First-principles data

With PBEsol0, we obtain for Sr4SnS5 (R-3m) a bulk modulus B0 of 57 GPa.
Calculations on intermetallic TiTaW4 (#65) with PET-OMAD-S (machine-learned potential) yield a bulk modulus B0 of 231 GPa.
Calculations on intermetallic LiTi2Ir3 (#123) with DFT (PBEsol) yield a bulk modulus B0 of 210 GPa.
With DFT (PBEsol), we obtain for Hf2Mo3Pt (R-3m) a bulk modulus B0 of 218 GPa.
With SevenNet-l3i5 (machine-learned potential), we obtain for RhNiAl2 (P4/mmm) a bulk modulus B0 of 177 GPa.
With DFT (PBEsol), we obtain for molybdenum iridium germanide (MoIrGe) (#216) a bulk modulus B0 of 221 GPa.
Calculations on intermetallic NbPd4 (#87) with DFT (PBEsol) yield a bulk modulus B0 of 218 GPa.
With DFT (PBEsol), we obtain for As2C2Ti3Zr (#156) a bulk modulus B0 of 177 GPa.
With SevenNet-l3i5 (machine-learned potential), we obtain for Nb8TaW3 (C2/m) a bulk modulus B0 of 202 GPa.
With DFT (PBEsol), we obtain for intermetallic Hf2Sn (#139) a bulk modulus B0 of 121 GPa.
With PET-MAD-S 1.6+D3(BJ) (machine-learned potential), we obtain for Cd5Hg3S8 (P3m1) a bulk modulus B0 of 61 GPa.
With DFT (PBEsol), we obtain for cesium nitride (CsN3) (#166) a bulk modulus B0 of 14 GPa. Measurements on CsN3 (I4/mcm) find a bulk modulus of 18 GPa (powder, 295 K, synchrotron XRD in a diamond anvil cell).